We ran PET-MAD-S 1.6 (machine-learned potential) on RbAg3Br6 (Cmmm) (remark: without LO-TO splitting) and found that its top optical phonon is 199 cm-1.

We ran PET-OMat-S (machine-learned potential) on Ni4Ag3 (I4/mmm) (remark: without LO-TO splitting) and found that its top optical phonon is 244 cm-1.

We ran PBEsol on BeCd2SSe2 (Cm) (remark: without LO-TO splitting) and found that its top optical phonon is 544 cm-1.

When NiPt4Ag3 (P3m1) is calculated with MACE-MPA-0 (machine-learned potential) (remark: without LO-TO splitting), the top optical phonon is 214 cm-1.

We ran PBEsol on CsBrF2 (P63/mmc) (remark: without LO-TO splitting) and found that its top optical phonon is 502 cm-1.

We ran MACE-MPA-0 (machine-learned potential) on TiSi (Cmmm) (uniaxial strain ∥ [001]: +1.5%) (remark: without LO-TO splitting) and found that its top optical phonon is 363 cm-1.

We ran PET-OMAD-S (machine-learned potential) on SnCd5SeTe5 (Cm) (remark: without LO-TO splitting) and found that its top optical phonon is 137 cm-1.

When CsCl-type TiAu is calculated with LDA (remark: doubtful; without LO-TO splitting), the top optical phonon is 149 cm-1.

We ran r2SCAN on KNaAl2Ge2 (P4mm) (remark: without LO-TO splitting) and found that its top optical phonon is 338 cm-1.

When Ba2HgMoO6 (I4/m) is calculated with CHGNet 0.3.0+D3(BJ) (machine-learned potential) (remark: without LO-TO splitting), the top optical phonon is 729 cm-1.

When YCoAl4 (Cmcm) is calculated with PET-OMat-S (machine-learned potential) (remark: without LO-TO splitting), the top optical phonon is 409 cm-1.

When PtNi4 (I4/mmm) is calculated with LDA (remark: without LO-TO splitting), the top optical phonon is 288 cm-1.

We ran r2SCAN on GaAlPSb (P3m1) (remark: without LO-TO splitting) and found that its top optical phonon is 423 cm-1.

Experiment gives C10H10Fe (P21/c) at ambient pressure a highest zone-centre phonon of 3105 cm⁻¹ (powder, 295 K, FTIR in KBr pellet). When C10H10Fe (P21/c) (at 2 GPa) is calculated with HSE06+D3(BJ) (remark: without LO-TO splitting), the top optical phonon is 3306 cm-1.

We ran PBEsol on NiGaSe2 (P-4m2) (remark: without LO-TO splitting) and found that its top optical phonon is 260 cm-1.

When HfNb11 (Immm) is calculated with MACE-MPA-0 (machine-learned potential) (remark: without LO-TO splitting), the top optical phonon is 190 cm-1.